How well do first-principles methods describe Eu5Sn2As6 (Pbam)?

Volume: calculated: r²SCAN+rVV10 26.85 Å³/atom; PBE+U 28.9 Å³/atom | lab: 27.68 Å³/atom (150 K, diffraction)